C₈O₄Te₂ (No. 29)
functional: LDA
effective mass of electrons: 2.37 m0

ferroelectric orthorhombic zirconia, (010)-plane biaxial strain: -1.5%
functional: revTPSS
directionally averaged hole effective mass (harmonic mean): 1.840 m0

germanium dioxide (GeO₂) (No. 141)
functional: PBEsol
mean atomic volume: 10.5 Å3/atom
experimental value: GeO2 (P42/mnm): volume = 9.21 Å³/atom (diffraction)

Ca₂ScAg₄Ge₃ (No. 115)
functional: MACE-MPA-0 (machine-learned potential)
VRH shear modulus G: 21.51 GPa
Young's modulus E in the Hill approximation: 57.29 GPa
stiffness matrix element C11: 76.23 GPa
stiffness matrix element C12: 43.88 GPa
stiffness matrix element C13: 46.18 GPa
stiffness matrix element C33: 87.79 GPa